## IrCo intermetallic in R-3m
SevenNet-l3i5 (machine-learned potential) results
V/N: 12.7 Å^3/atom

## Zn₄SSeTe₂ in P-42m
Stillinger-Weber (force field) results
lowest zone-center optical phonon frequency (negative if imaginary): 93.27 cm^-1

## Li₄NbO₄ (lithium niobium oxide) in I4/m, uniaxial [100] strain of +1.5%, laterally clamped
DFT (PBE) results
⟨d_NN⟩: 1.955 Å
min. O–1NN distance: 1.953 Å
d_max from O to its first coordination shell: 2.085 Å

## PbSi₄CGe₄ in R3m
PET-MAD-S 1.6 (machine-learned potential) results
c44: 18.81 GPa
isotropic Poisson ratio (VRH): 0.363
longitudinal sound velocity v_l (polycrystalline): 4.536 km/s
S-wave velocity of the polycrystalline material: 2.106 km/s
θ_D from the mean sound velocity: 256.9 K

## Pb₂SSe in R-3m, pressurized to 0.5 GPa
rev-vdW-DF2 results
V/N: 27.6 Å^3/atom

## gamma-P₃N₅ in Imm2, uniaxial strain ε = -3.6% along [001]
optB88-vdW results
calculated band gap: 2.78 eV
measured: P3N5 (amorphous): optical gap 5.1 eV (film, approximate value)

## Hf3VB4 in Pm
DFT (PBE) results
mass density: 10.80 g/cm³
⟨d_NN⟩: 2.132 Å
lattice parameter a: 4.834 Å
cell length b: 3.153 Å
c-axis lattice parameter: 6.354 Å
cell angle beta (conventional cell): 91.62 degrees

## lonsdaleite Ge, uniaxial strain ε = +2.4% along [11-20]
DFT (PBE) results
remark: without LO-TO splitting
top zone-centre optical mode: 269 cm^-1
measured: unstrained Ge (4-layer polytype, P63/mmc): highest zone-centre phonon 299 cm⁻¹ (powder, Raman)

## ZrNI, atomically thin sheet
revPBE results
calculated band gap: 0.72 eV

## PbSi₇C₈ in P3m1
DFT (PBE) results
V/N: 11.4 Å^3/atom

## MgZn₃O₄ (magnesium zinc oxide) in Pmm2, -1.5% biaxial strain parallel to (001)
DFT (PBE) results
remark: doubtful
static k value: 9.0

## Hf2SSe3 in P3m1
hybrid DFT (HSE06) results
calculated minimum direct band gap: 2.024 eV
measured: Hf2SSe3 (alloy, P-3m1): band gap 1.35 eV (300 K, optical absorption edge)

## GeS, atomically thin sheet, uniaxial strain of +1.5% parallel to the shortest primitive vector, no Poisson relaxation
DFT (PBE) results
⟨d_NN⟩: 2.419 Å
thickness d from the bottommost to the topmost atom: 2.556 Å
min. S–1NN distance: 2.419 Å
d_max from S to its first coordination shell: 2.477 Å

## Pb₂HfTiO₆ (lead hafnium titanium oxide) in P4/mmm
HSEsol results
calculated band gap: 2.75 eV

## In2O3 in C2/m, -2% biaxial strain in the (100) plane
DFT (r2SCAN) results
effective mass of electrons: 0.19 m₀
measured: unstrained In2O3 (Ia-3): electron mass 0.3 m_e (crystalline)

## Ta₂NbMo₂C₅ (tantalum niobium molybdenum carbide) in I4/mmm, -3% biaxial strain parallel to (001)
PET-OMat-S (machine-learned potential) results
V/N: 10.5 Å^3/atom

## HfPtSe₄ (hafnium platinum selenide) in P2/m
r2SCAN+rVV10 results
remark: doubtful: it includes the strain energy of another functional's geometry
formation energy per atom: -0.92 eV/atom

## ZnIn2Te4 in I-4
DFT (LDA) results
calculated minimum direct band gap: 0.834 eV
measured: smallest direct gap 1.87 eV (reflectivity)

## HCl in I4mm, pressurized to 2 GPa
rev-vdW-DF2 results
calculated band gap: 4.71 eV

## ReO3-type ScF₃
PET-OMAD-S (machine-learned potential) results
longitudinal sound velocity v_l (polycrystalline): 7.572 km/s
S-wave velocity of the polycrystalline material: 4.018 km/s
θ_D from the mean sound velocity: 527.5 K

## Na₂BiPO₆ in R-3
MACE-MPA-0 (machine-learned potential) results
lowest zone-center optical phonon frequency (negative if imaginary): 67.45 cm^-1

## KMgSb in P4/nmm, -4.5% biaxial strain in the (001) plane
DFT (LDA) results
lattice strain perpendicular to the (001) planes: 3.513 %

## B₃P₂As in I-4m2
r2SCAN+D3(BJ) results
effective mass of electrons: 0.32 m₀

## NbSSe in P6₃mc
optB88-vdW results
formation energy per atom: -1.06 eV/atom